Calculated properties

Formula	Space group	Case	Method	Remark	Result	observed
Rb$_{3}$RhH$_{6}$	No. 225	-	optB86b-vdW	-	electron effective mass 0.54 electron masses	-
nickel polonide(10-10)	No. 194	3.6 Å thick film	PET-MAD-S 1.6 (machine-learned potential)	-	surface energy 0.61 J/m²	-
Ag$_{2}$CdSiSe$_{2}$Te$_{2}$	No. 5	silicon-site gallium (GaSi), 1 in every 4 substituted	HSE06	doubtful: a missing or small moment may come from starting with too little spin, or none	theoretical widest gap near the Fermi level 1.181 eV; theoretical gap between filled and empty levels 0.000 eV	-
Sc$_{2}$Ni$_{12}$P$_{7}$	No. 174	scandium-site tantalum (TaSc) (15-fold site), 1 in every 4 substituted	HSEsol	-	density of states within about 0.4 eV of the Fermi level 0.296 states/eV per atom	-
Pb$_{7}$S$_{2}$Se$_{2}$Te$_{3}$	No. 12	neutral lead vacancy (VPb) (site 4 of 4), supercell size: 42 atoms	r²SCAN	-	theoretical widest gap near the Fermi level 1.120 eV; theoretical gap between filled and empty levels 0.000 eV	-
Sc2BiS	R-3m	Cl substituting for S, 1 in 7	LDA	-	density of states within about 0.4 eV of the Fermi level 0.515 states/eV per atom	-
Li3SmBi2	P-3m1	-	PET-OMat-S (machine-learned potential)	-	volume 23.5 Å³ per atom	volume = 22.88 Å³/atom (200 K, diffraction)
Cs$_{4}$Au$_{3}$Ag	No. 25	silver-site palladium (PdAg), 1 in every 4 substituted	PET-OMAD-S+D3(BJ) (machine-learned potential)	-	substitution energy 0.15 eV	-